{"formula": "Mn3Se4", "sg": "Fd-3m", "xc": "r2SCAN+rVV10", "volume [Å³ per atom]": 22}
{"formula": "GaPtRuUSi", "sg": "P4/nmm", "xc": "r2SCAN meta-GGA", "net moment [μB per atom]": 0.0}
{"formula": "MnK2Cl3", "sg": "C2/m", "xc": "r2SCAN+U+rVV10", "density [g/cm³]": 2.20, "energy above competing phases [meV/atom]": 206}
{"formula": "V4TeS8Br4", "sg": "Pmmn", "xc": "r2SCAN+rVV10", "energy of formation [eV per atom]": -0.8}
{"formula": "NaFe4S2", "sg": "P42/mnm", "xc": "r2SCAN meta-GGA", "volume [Å³ per atom]": 14}
{"formula": "B2SeS", "sg": "R3m", "xc": "r2SCAN+rVV10", "net moment [μB per atom]": 0.0}
{"formula": "TaNi2Be", "sg": "Fm-3m", "xc": "r2SCAN meta-GGA", "net moment [μB per atom]": 0.0}
{"formula": "In13Au9Sr4", "sg": "P-6m2", "xc": "r2SCAN meta-GGA", "density [g/cm³]": 9.55, "energy above competing phases [meV/atom]": -5, "cohesive energy [eV/atom]": 3.22, "states at Fermi level [per eV per atom]": 0.41}
{"formula": "Ta3Zr5N4", "sg": "P4/mmm", "xc": "r2SCAN meta-GGA", "energy of formation [eV per atom]": -1.3}
{"formula": "Ta3Li3Se4S2", "sg": "R3m", "xc": "r2SCAN meta-GGA", "bulk modulus [GPa]": 80}
{"formula": "Ga8Ni3Lu3", "sg": "Immm", "xc": "r2SCAN meta-GGA", "energy of formation [eV per atom]": -0.6}
{"formula": "Al5Re4Mo", "sg": "P4/n", "xc": "DFT (PBE)", "volume [Å³ per atom]": 15}
{"formula": "Ba(OH)2·H2O", "sg": "Cm", "xc": "r2SCAN+rVV10, quasi-harmonic to first order", "mean linear thermal expansion at 300 K by r2SCAN [10⁻⁶/K]": 28.0, "mean Grüneisen parameter at 300 K by r2SCAN": 1.65, "thermal pressure coefficient at 300 K by r2SCAN [MPa/K]": 3.82}
{"formula": "HoCsS2", "sg": "R-3m", "xc": "r2SCAN meta-GGA", "remark": "4f moments left out", "net moment [μB per atom]": 0.0}
{"formula": "Sc(OH)2Br", "sg": "Pcca", "xc": "r2SCAN+rVV10", "energy of formation [eV per atom]": -2.0}
{"formula": "PdK3P2I", "sg": "P21/m", "xc": "DD-r2SCANH with spin-orbit coupling", "calculated band gap [eV]": 2.4}
{"formula": "Mn2Ni6H", "sg": "Fm-3m", "case": "transition: Curie", "xc": "PBE force theorem", "Curie-Weiss temperature by the force theorem [K]": 1073, "magnon bandwidth by the force theorem [meV]": 181, "spin-wave stiffness by the force theorem [meV Å²]": 460}
{"formula": "BaRh3Pb2", "sg": "Pmmn", "xc": "r2SCAN meta-GGA", "net moment [μB per atom]": 0.0}
{"formula": "Fe5Na4O10", "sg": "P1", "xc": "r2SCAN+U", "volume [Å³ per atom]": 11}
{"formula": "LaSnI", "sg": "P-3m1", "xc": "r2SCAN+rVV10", "energy of formation [eV per atom]": -1.2}
{"formula": "PbSr2S3", "sg": "P-3m1", "xc": "an optimally tuned hybrid (PBE-based)", "tuned share of exact exchange at short range [%]": 37.3, "spread of the Wannier function that it's tuned on [Å²]": 2.27}
{"formula": "CuRbBr2", "sg": "I4/mcm", "xc": "r2SCAN+rVV10", "energy of formation [eV per atom]": -1.1}
{"formula": "CoVP", "sg": "Pnma", "xc": "r2SCAN meta-GGA", "density [g/cm³]": 6.85, "cohesive energy [eV/atom]": 5.10, "states at Fermi level [per eV per atom]": 0.074}
{"formula": "orthorhombic SiP2", "sg": "Pnma", "case": "start: r²SCAN", "xc": "G₀W₀@r2SCAN", "least direct gap by G0W0 from r2SCAN [eV]": 2.41, "excess of the least direct gap over the band gap by G0W0 from r2SCAN [eV]": 0.00, "measured": "smallest direct gap = 2.26 eV (orthorhombic layered, polarisation-resolved reflectance contrast)"}
{"formula": "BaP2N4", "sg": "P-62m", "xc": "r2SCAN meta-GGA", "volume [Å³ per atom]": 13}
{"formula": "NbCrCsCl6", "sg": "Cc", "xc": "r2SCAN+U+rVV10", "largest atomic moment [μB]": 3.34, "magnetisation [T]": 0.00}
{"formula": "SnPdSc", "sg": "P-62c", "xc": "r2SCAN meta-GGA", "volume [Å³ per atom]": 19}
{"formula": "Ga2Ca3N4", "sg": "C2/c", "xc": "HSE06 hybrid DFT", "calculated band gap [eV]": 3.2}
{"formula": "Fe3CsF10", "sg": "P4/mmm", "xc": "r2SCAN+U", "density [g/cm³]": 3.78, "energy above competing phases [meV/atom]": 6}
{"formula": "CoAgF3", "sg": "R-3c", "case": "start: HSE06", "xc": "spin-polarised G₀W₀@HSE06 (with PBE+U's spin-orbit coupling added)", "band gap by G0W0 from HSE06 with spin-orbit coupling [eV]": 4.51, "splitting of the conduction edge between the spins by G0W0 from HSE06 with spin-orbit coupling [eV]": 0.00, "margin from the conduction edge up to the lowest empty d level by G0W0 from HSE06 with spin-orbit coupling [eV]": 3.05}
{"formula": "Fe5V2", "sg": "P6/mmm", "xc": "DFT (PBE)", "density [g/cm³]": 7.77, "energy above competing phases [meV/atom]": 120, "cohesive energy [eV/atom]": 5.06, "states at Fermi level [per eV per atom]": 1.23}
{"formula": "ReCr3Hf2", "sg": "P63/mmc", "xc": "r2SCAN meta-GGA", "volume [Å³ per atom]": 15}